Calculated properties

[PET-OMat-S (machine-learned potential)] Ti-Mo-Co-Ga compound TiMoCo3Ga3 in No. 115: average volume per atom = 13 Å^3/atom
[r2SCAN] Mg4MnSe4Te in I-4: average volume per atom = 27 Å^3/atom
[PET-OMat-S (machine-learned potential)] Co-Cu-Al compound Co2CuAl4 in No. 139: average volume per atom = 14 Å^3/atom
[PET-MAD-S 1.6+D3(BJ) (machine-learned potential)] C8H7NO2 in No. 4, under 1 GPa: average volume per atom = 9 Å^3/atom [measured: C8H7NO2 (P21) at ambient pressure: volume 9.86 Å³/atom (110 K, diffraction)]
[PET-OMat-S (machine-learned potential)] AlB2 (aluminum boride) in No. 191, uniaxial [1-100] strain of -1%: average volume per atom = 8 Å^3/atom
[MACE-MPA-0 (machine-learned potential)] MgNiN (magnesium nickel nitride) in No. 123: average volume per atom = 12 Å^3/atom
[PBEsol] Co-Cu-Al compound Co3Cu2Al in No. 12: average volume per atom = 11 Å^3/atom
[GFN1-xTB (tight binding)] B6As5Sb in No. 8, ε_biax = -2% in the (001) plane: average volume per atom = 13 Å^3/atom